First-principles data

crystal & space group & case & measured & functional & remark & magnetization M [μB/atom] \\
\hline
LiLaRu$_{2}$O$_{6}$ & Imm2 & - & - & r²SCAN & - & 0.40 \\
Re2Co4TlGa & R-3m & - & - & GGA-PBEsol & not the ground state & 0.43 \\
SrZrNi$_{10}$ & P6/mmm & - & - & GGA-PBE & - & 0.24 \\
CrPt$_{2}$CoO$_{4}$ & C2/m & -0.75% biaxial strain in the (001) plane & - & GGA-PBEsol & doubtful & 0.37 \\
Mn$_{2}$Al$_{2}$PbSn & P4mm & on the lattice of Mn2Al2PbGe & - & LDA & - & 0.48 \\
BiFe$_{2}$AlO$_{6}$ & R3 & -1.5% biaxial strain in the (0001) plane & - & GGA-PBE & - & 0.00 \\
orthorhombic CrVO$_{4}$ & - & - & - & PW91 & - & 0.50 \\
VNbO$_{4}$ & Cmmm & -3.6% uniaxial strain along [100], other dimensions held & - & GGA-PBEsol & - & 0.30 \\
β-H$_{2}$CoO$_{2}$ & - & +1.6% biaxial strain in the (0001) plane & - & rev-vdW-DF2 & - & 0.60 \\
Mn$_{2}$VSbS$_{5}$ & - & atomically thin sheet & - & MS2 & - & 1.31 \\
La$_{4}$Al$_{3}$FeO$_{12}$ & Im$\bar{3}$m & - & - & LDA & - & 0.25 \\
gamma′-Fe$_{4}$C & Pm$\bar{3}$m & +1.6% uniaxial strain along [110] & - & AM05 & - & 1.61 \\
BaSr2Mn3O9 & P63/mmc & - & - & PBE+U & - & 0.00 \\
Na$_{2}$NiAlF$_{7}$ & Imma & - & saturation moment per atom = 0.00755 μB (spontaneous moment, extrapolated to 0 K, magnetisation) & PBE+U & - & 0.00 \\
LaMn$_{2}$Li$_{3}$ & P6/mmm & - & - & GGA-PBE & - & 0.00 \\
MnCd & Pm-3m & - & - & LDA & - & 0.00 \\
Eu$_{3}$CoO$_{4}$ & Pm$\bar{3}$m & - & - & r²SCAN & - & 2.76 \\
Ti$_{3}$VO$_{6}$ & Pm & - & - & GGA-PBE & - & 0.02 \\
CdI2-type FeBr2 & P-3m1 & on the lattice of CoBr2 & unstrained FeBr2 (P-3m1): saturation moment per atom = 1.416 μB (in a saturating field, 4.2 K, magnetization above the metamagnetic transition at 3.15 T) & GGA-PBE & - & 1.33 \\
PtNiCu$_{2}$ & R3m & - & - & GGA-PBEsol & - & 0.09 \\
Fe3Co2Ni & Cmmm & - & - & LDA & - & 2.06 \\
Fe$_{3}$NiB$_{2}$ & Fmm2 & +1% biaxial strain in the (001) plane & - & LDA & - & 0.73 \\
NiCr$_{2}$Se$_{4}$ & Fd$\bar{3}$m & +1.5% uniaxial strain along [001] & - & GGA-PBE & doubtful & 0.63 \\
MnFeNi & I4mm & - & - & GGA-PBEsol & doubtful: the cells may be in different spin or electronic states, so their differences needn't come from the stated change & 0.19 \\
Ti$_{2}$Fe$_{4}$O$_{9}$ & Cc & - & - & PBE+U & - & 0.00 \\
Ca2RuO4 & Cmce & +1.5% uniaxial strain along [010], other dimensions held & - & GGA-PBEsol & - & 0.18 \\
WTi2VO8 & C2/m & +0.5% biaxial strain in the (010) plane & - & GGA-PBE & - & 0.23 \\
Sr$_{2}$HfMnO$_{6}$ & P4/mmm & - & - & r²SCAN & not the ground state & 0.31 \\
HfMoO$_{4}$ & P4/mmm & - & - & vdW-DF-cx & not the ground state & 0.33 \\
Ba$_{2}$ZrRuO$_{6}$ & P4/mmm & - & - & r²SCAN & doubtful & 0.22 \\
RbScFeN$_{2}$ & P$\bar{4}$m2 & - & - & GGA-PBEsol & not the ground state & 0.45 \\
spinel V$_{3}$O$_{4}$ & - & - & - & AM05 & - & 0.60 \\